Simulation summary

| compound | space group | system | theory | remark | result | measured |
|---|---|---|---|---|---|---|
| La3Bi2Te | C2/c, #15 | non-spin-polarized | r2SCAN+rVV10 | - | V/N 35.5 Å3/atom | - |
| β-Si3N4 | P6_3/m, #176 | - | r2SCAN meta-GGA | without LO-TO splitting | highest-frequency Γ mode without LO–TO splitting 1069 cm⁻¹ | highest zone-centre phonon = 1045 cm⁻¹ (beta, ceramic, 300 K, micro-Raman) |
| AgZn2InTe4 | I-4, #82 | temperature: 300 | r2SCAN meta-GGA | - | lattice thermal conductivity along the most conductive direction at 300 K (BTE, r2SCAN) 3.84 W m-1 K-1; isotopically pure average lattice thermal conductivity at 300 K (r2SCAN, BTE) 3.84 W m-1 K-1; r2SCAN BTE 4ph share of heat-carrying phonon scattering at T = 300 K 21.4 %; phonon mean free path at 50% cumulative lattice thermal conductivity at 300 K (BTE, r2SCAN) 140.9 nm; κ_lat along the a axis at 300 K from the phonon Boltzmann equation in r2SCAN 3.84 W m-1 K-1; r2SCAN lattice thermal conductivity κL in the b direction at 300 K from the phonon Boltzmann equation 3.84 W m-1 K-1 | - |
| BaInSb | Pnma, #62 | - | r2SCAN+rVV10 | - | V/N 36.1 Å3/atom | - |
| hcp Gd(10-10) surface | P6_3/mmc, #194 | - | r2SCAN meta-GGA | - | electron work function 3.21 eV | Gd (P63/mmc): work function = 3.07 eV (thermionic) |
| K2Sb3Te6 | C2/m | wavelength: 633, thickness: 10 | r2SCAN+rVV10 | - | b* -1; chroma C* 2; flat-surface solar absorptance 60 %; visible light transmission (VLT) at 10 nm film thickness 23 %; width of the photon-energy interval showing hyperbolic behaviour 0.22 eV; reflectance contrast between polarisations at 633 nm 13 points | - |
| Zr4Al2S(112) surface | I-42d, #122 | - | r2SCAN meta-GGA | - | surface energy σ 1.45 J/m² | - |
| CuCoS4 | P21/c | - | r2SCAN meta-GGA | - | compression modulus 99 GPa | - |
| Pb2Ti3O8 | P2_1/m, #11 | non-spin-polarized | r2SCANh | - | V/N 14.1 Å3/atom | - |
| CaWO4 | I4_1/a, #88 | - | r2SCANh, of the electrons alone, at long wavelengths | - | linear birefringence 0.009; index of refraction 1.862 | size of the birefringence = 0.017 (scheelite, single crystal, natural gem mineral), refractive index = 1.92 (tetragonal, anisotropic) |
| In2GaAs3 | I-4m2, #119 | - | r2SCAN+rVV10 | - | mass density 5.54 g/cc; signed distance to the hull of all other phases (positive above) 21 meV per atom; atomisation energy per atom 3.28 eV/atom | - |
| NdCu3Fe4O12 | Im-3 | - | r2SCAN+U | - | relative weight of four-phonon processes in the scattering of heat-conducting phonons at 300 K (r2SCAN+U Boltzmann transport) 3.0 % | - |